Computed values

(001) orthorhombic Ti3Ni surface (Cmcm, orthorhombic), 6.1 Å thick film; HSE06; theoretical bandgap: 0.00 eV
TaSn2 (P6222), (0001) surface, 9.8 Å film; HSE06; theoretical bandgap: 0.00 eV
(010) monoclinic PtNi2Cu3 surface (Cm, monoclinic), 3.9 Å thick film; HSE03; theoretical bandgap: 0.00 eV
(100) tetragonal Ti2VC3 surface (I4/mmm, tetragonal), 9.0 Å thick film; HSE06; theoretical bandgap: 0.00 eV
(100) monoclinic IrSi surface (P2_1/c, monoclinic), 12.6 Å thick film; HSE06; theoretical bandgap: 0.00 eV
(11-20) trigonal IrNi2Sb6 surface (P-31m, trigonal), 6.6 Å thick film; PBEsol; theoretical bandgap: 0.00 eV
Sr3SiO (Pnma), (001) surface, 7.0 Å film; HSE12s; theoretical bandgap: 0.35 eV; vs experimental value: Sr3SiO (Pnma): optical gap = 0.84 eV (from a Tauc plot for a direct gap, at room temperature, by diffuse reflectance, on a pressed powder)
(11-20) rhombohedral CuInSn surface (R-3m, rhombohedral), 8.9 Å thick film; HSE06; theoretical bandgap: 0.00 eV
AgLiMnAsTe4 (I-4); PBEsol; theoretical bandgap: 0.00 eV
Ti4PtZn, (101) film, about 9 Å thick, with Hf for the outermost Ti; HSE06; theoretical bandgap: 0.00 eV
Ta5W4Zn (P4/mmm), (101) surface, 9.5 Å film; HISS; theoretical bandgap: 0.00 eV
CsRbK2Pd2Te4 (C2); PBEsol; theoretical bandgap: 0.52 eV